Computed values

- Bi8Te3 (space group R-3m): PBEsol+D3(BJ) computed bandgap 0.00 eV
- infinite-layer SrCuO₂, -1.2% equibiaxial strain in (100): HSE06 hybrid DFT computed bandgap 0.00 eV [observed: unstrained SrCuO2 (Cmcm): band gap = 1.42 eV (single crystal, 300 K, polarized absorption)]
- manganese monogermanide (space group P2₁3, no. 198), (111)-plane biaxial strain: +2%, cell clamped out of plane: HSE06 hybrid DFT computed bandgap 0.00 eV [observed: unstrained MnGe (P213): band gap = 0 eV (a metal, no gap)]
- C18H8N4O2 (space group C2/m), +1% uniaxial strain along [100]: r2SCAN+D3(BJ)-ATM computed bandgap 1.72 eV
- Rb3TaTe4 (space group I-43m), +1.2% biaxial strain in the (001) plane: DD-PBE0 computed bandgap 2.56 eV
- IrCo₂ intermetallic (space group P-3m1, no. 164): r2SCAN+rVV10 computed bandgap 0.00 eV
- NaCuCdS2 (space group P3m1), at 6 GPa: HSE06 hybrid DFT computed bandgap 1.53 eV
- Ge₄SiC₅ (space group Cm, no. 8), +1.5% axial strain along [010] at fixed cross-section: GFN1-xTB (tight binding) computed bandgap 0.00 eV